r²SCAN+U predicts that La3Al2CrO9 [P-3m1] has a Cr quadrupolar coupling magnitude of 0.328 MHz and a max. NQR freq. (Cr) of 0.166 MHz.
r²SCAN+U predicts that BaNp2F8 [C2/m] has an avg. Bader charge (Ba) of 1.76 e, an avg. Bader charge (Np) of 2.37 e and an avg. Bader charge (F) of -0.81 e.
r2SCAN meta-GGA predicts that CaLaNi8C2 [P6/mmm] has a ħω_p (intraband, unscreened) of 2.62 eV, a minimum unscreened ħω_p over polarizations of 2.22 eV, a lowest plasmon excitation energy of 11.23 eV, a solar absorptance of an opaque sample of 42 %, a daylight transmittance of a 10 nm film of 22 % and a spectral width of the hyperbolic regime of 0.00 eV.
HSE06 hybrid DFT gives Ni3 O7 Zn1 [R3̄] a calculated smallest valence-to-conduction band separation at the same k-point of 2.71 eV and a calculated band gap in the presence of spin-orbit coupling of 2.67 eV.
r2SCAN meta-GGA gives Cr1 Nb2 Si2 [P4/mbm] a net spin moment of 0.5 μ_B/atom.
r²SCAN+rVV10 predicts that C₁₆H₁₁N₃ [P1̄] has a ΔE(VB1–VB2) of 0.01 eV.
r²SCAN+SOC predicts that C₁₀H₁₆N₆O₄S [P1̄] has a spin splitting ΔEVB of 0.00 meV, a k-linear spin-splitting coefficient of the valence band of 0.00 eV Å, a conduction band spin-splitting energy of 0.00 meV and a SOC-induced spin-splitting parameter α (conduction band) of 0.00 eV Å.
r2SCAN meta-GGA predicts that Mg12In3Bi [P4/mmm] has a spectral width of the hyperbolic regime of 0.00 eV and an avg. Im ε_inter for λ from 800 to 2500 nm of 44.
r²SCAN+rVV10 predicts that As2 Sn1 Zn1 [R3m] has a Fermi-level DOS projected onto Zn 3d orbitals (per eV per Zn atom) of 0.003, a Fermi-level DOS projected onto Sn 5s orbitals (per eV per Sn atom) of 0.003, a Fermi-level DOS projected onto Sn 5p orbitals (per eV per Sn atom) of 0.002, a Fermi-level DOS projected onto As 4s orbitals (per eV per As atom) of 0.001 and a Fermi-level DOS projected onto As 4p orbitals (per eV per As atom) of 0.028.
r²SCAN+SOC predicts that I1 Mg1 O6 Tl1 [P312] has a spin splitting ΔEVB of 3 meV and a conduction band spin-splitting energy of 0.00 meV.
r2SCAN meta-GGA predicts that TaWIr2 [P4/mmm] has a 5d-projected electron count per Ta site in the occupied bands of 4.0, a centroid of the occupied Ta 5d PDOS (EF = 0) of -3.03 eV, a 5d-projected electron count per W site in the occupied bands of 4.9, a centroid of the occupied W 5d PDOS (EF = 0) of -2.91 eV, a 5d-projected electron count per Ir site in the occupied bands of 7.9 and a centroid of the occupied Ir 5d PDOS (EF = 0) of -3.43 eV.
r2SCAN meta-GGA gives La2 Pt9 Zn1 [Cmmm] a DOS at the Fermi level (SOC included) of 0.45 per eV per atom and a cohesive energy with SOC of 5.47 eV/atom.
r2SCAN meta-GGA gives Gd1 In1 Rh1 [P6̄2m] an atomic volume of 21 Å³/atom. In experiments on it, the volume is 21.29 Å³/atom (diffraction).
r2SCAN meta-GGA predicts that Mg3IrPt2 [Cmmm] has a Re(ε) at 633 nm of -13 and an imaginary part of the relative permittivity at 633 nm of 19.
HSE06 hybrid DFT predicts that Ac1 Dy1 Rb2 Se4 [P2/m] (remark: 4f levels left out) has a calculated VBM–CBM gap of 2.9 eV.
r²SCAN+rVV10 predicts that MnPdTe6 [R-3] has a saturation magnetization of 0.14 T and a spin polarisation P(EF) of -14 %.
r2SCAN meta-GGA gives MnAu2Zn2 [C2/m] a Zn quadrupolar coupling magnitude of 6.06 MHz and a max. NQR freq. (Zn) of 1.82 MHz.
r²SCAN+U predicts that angelellite (Fe₄O₃(AsO₄)₂) has a C24 of 5.3 GPa, a C25 of -0.7 GPa, a C26 of -2.7 GPa, a C34 of 22.4 GPa, a C35 of 6.3 GPa and a C36 of 9.5 GPa.
r2SCAN meta-GGA gives Al3 Ga8 Sr3 [Immm] a reflectivity for light of wavelength 450 nm of 66 %, a reflectivity for light of wavelength 550 nm of 65 %, a reflectivity for light of wavelength 633 nm of 64 % and a reflectivity for light of wavelength 650 nm of 63 %.
r2SCAN meta-GGA gives Au3 Ge1 Y2 [Pmm2] a calculated VBM–CBM gap of 0.0 eV.
r2SCAN meta-GGA gives RuRh2Pd2 [P-3m1] a Vzz(Ru) of 1.29 ×10²¹ V/m², a Ru-site field-gradient asymmetry parameter of 0.00, a Ru quadrupolar coupling magnitude of 14.3 MHz, a max. NQR freq. (Ru) of 4.29 MHz, a Vzz(Rh) of 1.57 ×10²¹ V/m² and a Rh-site field-gradient asymmetry parameter of 0.00.
r2SCAN meta-GGA gives Au1 P2 Se3 Y6 [C2/m] a maximum ρλ over the transport axes of 47.7 ×10⁻¹⁶ Ω m².
GW (G0W0 from r²SCAN) predicts that monoclinic Y₂MoO₆ has a calculated smallest valence-to-conduction band separation at the same k-point of 4.19 eV, a renormalisation factor Z at the valence-band maximum of 0.77, a quasi-particle pole strength at the conduction band bottom of 0.78, a calculated band gap in the presence of spin-orbit coupling of 4.17 eV and a calculated minimum direct band gap with spin-orbit coupling of 4.18 eV.
r2SCAN meta-GGA gives Ge1 Pt6 Zn5 [Immm] an atomic volume of 14 Å³/atom.